cubic Ba2O6TiZr [Fm-3m, #225] by r2SCAN (remark: doubtful: it includes the strain energy of another functional's geometry) → energy of formation -3.52 eV per atom
Al3SbAs2 [P3m1], +6.75% shear strain between [11-20] and [1-100] by LDA → energy relative to the unstrained cell 14.43 meV/atom, shear stress 2.817 GPa
monoclinic C3Ta2W [C2/m, #12], [010] axis strained uniaxially by +1.2% by PBEsol → density of states within about 0.4 eV of the Fermi level 0.363 states/eV per atom, uniaxial stress, positive in tension 5.611 GPa
trigonal HfN6Nb2V3 [P3m1, #156] by BLYP (remark: doubtful: it includes the strain energy of another functional's geometry) → energy of formation -1.23 eV per atom
monoclinic AlGaInN3 [Cm, #8], -1.2% biaxial strain parallel to (010) by PBE → volume 12.5 Å³ per atom
hexagonal Al6CaFe2In3 [P6/mmm, #191] by PBE → volume 20.3 Å³ per atom
cubic Ti (titanium) [Fm-3m, #225] by PBE → lattice constant a 4.106 Å, density 4.593 g/cm³, mean distance to the nearest neighbour 2.903 Å [observed: Ti (fcc, Fm-3m): a = 4.02 Å (film, nanostructure, nanocrystalline, initial growth stage, ion-beam sputtered); Ti (α, hexagonal, P63/mmc): density = 4.5 g/cm³]
hexagonal ZnSiN2 (zinc silicon nitride) [P-6m2, #187] by LDA → elastic constant C44 9.45 GPa
monoclinic Au4Cu3PdSn4 [C2/m, #12], pressure: 3 GPa by r2SCAN → density of states within about 0.4 eV of the Fermi level 0.305 states/eV per atom
cubic CEu6Na16 [Im-3m, #229] by PBE+U → volume 37.8 Å³ per atom
hexagonal ReS4Zr [P-6m2, #187] by PBE+D3(BJ) → density of states within about 0.2 eV of the Fermi level 0.587 states/eV per atom, largest spin moment on one atom 0.000 μB, spin polarisation near the Fermi level 24.64 %
cuprite (dicopper oxide), [111] axis strained uniaxially by +3% by GW (G0W0 from LDA) → theoretical smallest direct gap 1.319 eV [observed: unstrained Cu2O (Pn-3m): band gap = 2.0 eV (0 K)]
Ga2SeTe, ultrathin sheet, uniaxial strain εxx = -1%, x ∥ shortest lattice vector by PET-OMat-S (machine-learned potential) → energy relative to the unstrained cell 0.652 meV/atom, uniaxial stress, positive in tension -0.616 N/m
B2 rubidium bromide by LDA → volume 31.3 Å³ per atom [observed: RbBr (Fm-3m): volume = 40.65 Å³/atom (diffraction)]
defect chalcopyrite cadmium gallium telluride [I-4, #82] by PBE+D3(BJ) → theoretical smallest direct gap 1.162 eV
CrWN2 [P-62m] by revPBE → density of states within about 0.4 eV of the Fermi level 0.505 states/eV per atom, spin polarisation near the Fermi level 38.70 %, largest spin moment on one atom 1.461 μB
tetragonal Ag2AlAsRu2 [P4mm, #99] by PBE (remark: doubtful: it includes the strain energy of another functional's geometry) → energy of formation 0.06 eV per atom
cubic perovskite AgMgF3 [Pm-3m] by revPBE → theoretical band gap 2.26 eV
orthorhombic Ge2PbSi [Pmm2, #25] by RPBE → energy of formation 0.22 eV per atom
trigonal Ni2RuSi6 [P-3m1, #164] by PET-OMat-S (machine-learned potential) → bulk modulus 152 GPa
tetragonal Li3TaO4 (trilithium tantalate) [I4/mmm, #139] by PBEsol → volume 8.9 Å³ per atom [observed: Li3TaO4 (C2/c): volume = 9.43 Å³/atom (293 K, diffraction)]
tetragonal AlNi3Zn2 [P4/mmm, #123] by r2SCAN (remark: doubtful: it includes the strain energy of another functional's geometry) → energy of formation -0.39 eV per atom
monoclinic AlAs3GaIn [Cm, #8] by PBE (remark: doubtful: it includes the strain energy of another functional's geometry) → energy of formation -0.34 eV per atom
rhombohedral AuCoLi2Mg4 [R-3m, #166] by MACE-MPA-0 (machine-learned potential) → volume 16.9 Å³ per atom